| formula | symmetry | system | method | remark | result | experiment |
|---|---|---|---|---|---|---|
| lutetium scandium aluminum oxide (LuScAl2O6) | R32, #155 | - | r²SCAN | doubtful: it includes the strain energy of another functional's geometry | formation energy -3.6 eV/atom | - |
| sodium tantalum nitride (NaTaN2) | R-3m, #166 | - | LDA | - | volume 11 Å³/atom | - |
| LiMn2Te4 | Fd-3m | spins ferromagnetic | LDA | doubtful: the average over energy may be far from the value at the Fermi level itself, and can even change the other way | spin polarisation near the Fermi level 11.60 % | - |
| In3P2As | Imm2, #44 | +1.5% [100] uniaxial strain | PBE | - | energy relative to the unstrained cell 1.439 meV/atom; uniaxial stress, positive in tension 1.111 GPa | - |
| ThCr2Si2-type LaCo2P2 | - | - | PBEsol | - | magnetic moment 0.2 μB/atom | saturation moment per atom = 0.156 μB (tetragonal, magnetic measurement) |
| FeSe (iron(II) selenide) | - | two-dimensional (2D) nanosheet, -0.8% in-plane biaxial strain | PET-OMat-S (machine-learned potential) | - | energy relative to the unstrained cell 1.008 meV/atom; mean in-plane stress, positive in tension -0.631 N/m | - |
| SnCSi2O8 | Imm2 | - | MACE-MPA-0+D3(BJ) (machine-learned potential) | - | formation energy -1.9 eV/atom | - |
| ilmenite-type LiNbO3 | R-3 | - | AM05 | - | volume 11 Å³/atom | volume = 11.26 Å³/atom (diffraction) |
| CaHfMoO6 | P312 | - | PBEsol | doubtful | hole mass (harmonic mean over directions) 3.720 m_e | - |
| Nb2CN | P4/mmm, #123 | - | SevenNet-0 (machine-learned potential) | - | bulk modulus 311 GPa | - |
| InGaPSb | R3m, #160 | - | PBE+D3(BJ) | - | elastic constant C44 25.48 GPa | - |
| Zr4CN3 | Pm-3m, #221 | biaxially strained by -1.5% in the (001) plane | PET-MAD-S 1.6 (machine-learned potential) | - | volume 12 Å³/atom | - |
| Mn2As (dimanganese arsenide) | P4/nmm, #129 | AFM, alternating (110) planes | PBE+rVV10L | - | magnetic moment 0.4 μB/atom | - |
| lanthanum scandium oxide (La5ScO9) | P3m1, #156 | - | MACE-MPA-0+D3(BJ) (machine-learned potential) | - | volume 15 Å³/atom | - |
| intermetallic RbAu4Ga6 | P-6m2, #187 | - | PET-OMat-S (machine-learned potential) | without LO-TO splitting | highest zone-center phonon 158 cm-1 | - |
| LaCr4C4 | P42/n | - | PBE | - | volume 11 Å³/atom | - |